Calculated properties

ordered InP₀.₄As₀.₆ in I-4m2, (100) surface, 6.4 Å thick film by HISS -> calculated smallest direct gap 1.756 eV [experimental value: InP0.4As0.6 (alloy, F-43m): band gap 0.79 eV (film, 77 K, photoluminescence)]
ordered Mg₀.₄Cd₀.₆S in Imm2 by HSE06 -> calculated smallest direct gap 2.736 eV
ordered In₀.₅Ga₁.₅NSb in R3m, (11-20) surface, 7.6 Å thick film by HSE06 -> calculated smallest direct gap 0.519 eV
aluminium phosphide in P4₂/mnm, (001) surface, 15.6 Å thick film by HISS -> calculated smallest direct gap 2.937 eV [experimental value: bulk AlP (cubic, F-43m): smallest direct gap 3.6 eV (4.2 K, at Γ point)]